Calculated properties

Q: What does PET-MAD-S 1.6 (machine-learned potential) give for AuCuIn2Pb4 (#156)?
A: The E_f is 0.03 eV atom⁻¹.

Q: What does r²SCAN give for C6H2Al2Cl2O4 (P-1) (remark: doubtful: it includes the strain energy of another functional's geometry)?
A: The E_f is -1.02 eV atom⁻¹.

Task: estimate the r²SCAN result for ordered In0.8Ga0.2As0.2Sb0.8 (#44).
Answer: E_f -0.25 eV atom⁻¹

Q: What does HSE give for La2ZnSi (#123)?
A: The E_f is -0.49 eV atom⁻¹.

Q: What does WC give for RuAuNi4Si6 (Pmm2)?
A: The E_f is -0.39 eV atom⁻¹.

As measured, MoCo3 (P63/mmc) has a formation enthalpy of -0.05493 eV/atom (298 K, solid-electrolyte emf data).
Task: estimate the r²SCAN result for D019 MoCo3 (P63/mmc).
Answer: E_f 0.10 eV atom⁻¹

Task: estimate the GGA-PBEsol result for Sc4IrPt2Zn (#166).
Answer: E_f -0.97 eV atom⁻¹

Task: estimate the GGA-PBEsol result for La10Ag8ZnPt (#139).
Answer: E_f -0.31 eV atom⁻¹

Q: What does N12 give for VCo3Pd2 (C2/m) (remark: doubtful: it includes the strain energy of another functional's geometry)?
A: The E_f is -0.01 eV atom⁻¹.

Task: estimate the LDA result for PbTa5C3Ge3 (P3m1) (remark: doubtful: it includes the strain energy of another functional's geometry).
Answer: E_f 0.26 eV atom⁻¹

Q: What does GGA-PBEsol give for SrMg4Ge3 (#123)?
A: The E_f is -0.41 eV atom⁻¹.

Task: estimate the GGA-PBEsol result for AgAlSiO4 (#82).
Answer: E_f -2.34 eV atom⁻¹

Q: What does GGA-PBEsol give for PdNiCuSb (#47)?
A: The E_f is -0.16 eV atom⁻¹.

Task: estimate the r²SCAN result for Ca2Pd2Ag (#15).
Answer: E_f -0.60 eV atom⁻¹

Q: What does GGA-PBEsol give for ordered Sr0.5Ca0.5PdAl2Si (#5)?
A: The E_f is -0.59 eV atom⁻¹.

Task: estimate the r²SCAN result for Al6P3AsSb2 (#156).
Answer: E_f -0.49 eV atom⁻¹

Q: What does HSE06+D3(BJ) give for ZrSeTe (P21/m) (remark: doubtful: it includes the strain energy of another functional's geometry)?
A: The E_f is -1.27 eV atom⁻¹.

Q: What does r²SCAN+D3(BJ) give for YLu3Cu4C4 (#65)?
A: The E_f is -0.31 eV atom⁻¹.

Task: estimate the GGA-PBEsol result for CsMg2Cd2As3 (#47).
Answer: E_f -0.46 eV atom⁻¹

Task: estimate the HSE result for Lu3RuGa2Zn3 (P-62m).
Answer: E_f -0.45 eV atom⁻¹

Task: estimate the HSE result for PbGe8Si3 (#156) (remark: doubtful: it includes the strain energy of another functional's geometry).
Answer: E_f 0.13 eV atom⁻¹

Q: What does HSE give for Nb2Ti2BiSb (#107)?
A: The E_f is -0.18 eV atom⁻¹.

Task: estimate the GGA-PBEsol result for TaO2 (#225).
Answer: E_f -2.40 eV atom⁻¹

Q: What does BEEF-vdW give for Hf4Ni3 (#191)?
A: The E_f is -0.27 eV atom⁻¹.